Computed values

compound & space group & case & theory & remark & result & experiment \\
\hline
IrCu5 & P4/mmm & - & LDA & - & density of states within about 0.2 eV of the Fermi level 0.644 states/eV per atom & - \\
Ti4Ru2Fe4Ir2Zn3Ga & Fmm2, #42 & - & PBEsol & - & volume 13 Å³ per atom & - \\
Ti4MnSe8 & C2/m, #12 & - & PET-OMat-S (machine-learned potential) & - & volume 21 Å³ per atom & - \\
Cu2In3Si2 & C2/m, #12 & - & optB88-vdW & doubtful: it includes the strain energy of another functional's geometry & formation energy 0.3 eV per atom & - \\
ScTiN & P-6m2, #187 & 10 GPa & r2SCAN & doubtful: the average over energy may be far from the value at the Fermi level itself, and can even change the other way & density of states within about 0.2 eV of the Fermi level 0.360 states/eV per atom & - \\
YRh4Si6 & I-42m, #121 & - & PBEsol & - & formation energy -0.8 eV per atom & - \\
Mg2Y3Sn & P-3m1 & on the lattice of Mg2Y3Al & HSE06 & - & density of states within about 0.2 eV of the Fermi level 0.418 states/eV per atom & - \\
K2CaZrSe4 & P2/m, #10 & - & r2SCAN+rVV10 & - & computed band gap 1.1 eV & - \\
Hf3NbCu4 & P4/mmm, #123 & - & PBEsol & - & formation energy 0.0 eV per atom & - \\
Cd6S2SeTe3 & Cm, #8 & - & PET-OMAD-S+D3(BJ) (machine-learned potential) & - & volume 29 Å³ per atom & - \\
Mg2YSbO6 & R3, #146 & - & TASK & doubtful & hole mass (harmonic mean over directions) 4.104 m_e & - \\
TiVO4 & I-4m2 & - & MACE-MPA-0 (machine-learned potential) & - & elastic constant C11 193.3 GPa; elastic constant C12 224.3 GPa; elastic constant C13 133.6 GPa; elastic constant C33 183.8 GPa; elastic constant C44 10.75 GPa & - \\
ScInSi2O7 & Imma, #74 & under biaxial strain of -3% in the (001) plane, other dimensions fixed & r2SCAN & - & electron effective mass 0.60 electron masses & - \\
BaPtGe & P2_13, #198 & - & PET-MAD-S 1.6 (machine-learned potential) & - & volume 26 Å³ per atom & volume 25.59 Å³/atom (diffraction) \\
Pd7Al3 & C2/m, #12 & (010) in-plane biaxial strain of -2.4% & HSE06 & - & computed band gap 0.0 eV & - \\
HfRu3C & Pm-3m & +1.6% biaxial strain in the (110) plane & OFR2 & - & volume 14 Å³ per atom & - \\